First-principles data

Calculations on Dy2Mo2O7 pyrochlore (u: 3.3, double counting: following, bands: pbesol, kelvin: 600) with PBEsol+DMFT at 600 K with U = 3.3 eV (remark: 4f levels left out) yield a magnetic-ion contribution to the states at the poorer edge of the DMFT gap (0 if there is no gap or a wide band sets it) of 0.00 %.
With r2SCAN+rVV10, we obtain for silicon diphosphate (SiP2O7) [#176] a G-modulus of 75 GPa and a Young's modulus (Y) of 178 GPa.
With DFT-r2SCAN, we obtain for HgLiPS4 [#82] a ΔE_f of -0.58 eV atom⁻¹.
With the RPA on the volume (on r2SCAN's orbitals), we obtain for the lithium magnesium hydride Li2MgH4 [#65] a volume in the random-phase approximation of 9.90 Å³/atom.
With PBEsol+DMFT at 600 K with a fixed double counting, paramagnetic, we obtain for the iron boride Fe3B2 [#127] a gap in the paramagnetic DMFT spectral function of 0.0 eV, a m*/m_DFT from DMFT of 3.36, a DMFT Sommerfeld coefficient per mole of formula units of 104.7 mJ/(mol K²), a maximum DMFT instantaneous local moment √⟨m_z²⟩ of 2.15 Bohr magnetons and a DMFT long-time local moment along one axis in the paramagnetic state, maximum over sites of 1.35 Bohr magnetons.
Calculations on Fe3GeSi2 [#191] with DFT-r2SCAN yield a calculated band-gap energy of 0.00 eV.
With DFT-PBEsol, we obtain for the (1 1 0) face of iron germanide Fe13Ge2 [#2] a surface energy γ of 2.55 J m-2.
With DFT-r2SCAN, we obtain for antimony orthophosphate (SbPO4) [#11] a r2SCAN electronic dielectric constant of 3.48.
With DFT-r2SCAN, we obtain for the (1 1 -3) face of calcium holmium vanadium oxide CaHoV2O6 [#7] a surface energy γ of 1.38 J m-2.
Calculations on KCu2TaSe4 [Ama2] with HSE06 with spin-orbit coupling yield a ΔE_g (smallest vertical gap minus band gap, HSE06 with SOC) of 0.01 eV and a decrease in the HSE06 bandgap on including SOC of 0.02 eV.
With r2SCAN+U, we obtain for O4SiV2 [#227] a calculated band-gap energy of 2.41 eV.
With diffusion Monte Carlo on cohesion (with LDA's fixed nodes, against r2SCAN+rVV10), we obtain for B4CaF2O6 [#2] a diffusion Monte Carlo correction to the cohesive energy of -0.11 eV atom⁻¹.
With AFQMC on cohesion (with the RPA's size correction), we obtain for chalcopyrite magnesium silicon diphosphide [#122] an E_coh (AFQMC) of 3.86 eV atom⁻¹ and a proportion of the cohesion energy arising from correlation effects of 42 %.
Experimentally, LaCl3 (P63/m) has a density of 3.86 g/cm³ (single crystal) and a cohesive energy of 4.84 eV per atom (heats of formation). Calculations on hexagonal lanthanum trichloride (non-spin-polarized) with r2SCAN+rVV10 yield a mass density of 3.87 g/cm³ and a cohesive energy per atom of 4.89 eV atom⁻¹.
As measured, Ta5B6 (Cmmm) has a volume of 10.61 Å³/atom (diffraction). Calculations on the tantalum boride Ta5B6 [#65] with DFT-r2SCAN yield an average volume per atom of 10.6 Å³/atom.
Calculations on Mn2P4O13 [P21/c] with r2SCAN+U yield a maximum local magnetic moment of 3.35 Bohr magnetons, a spontaneous magnetization of 0.00 T and a ferromagnetic stabilization energy relative to the lowest competing magnetic order of -3 meV per magnetic atom.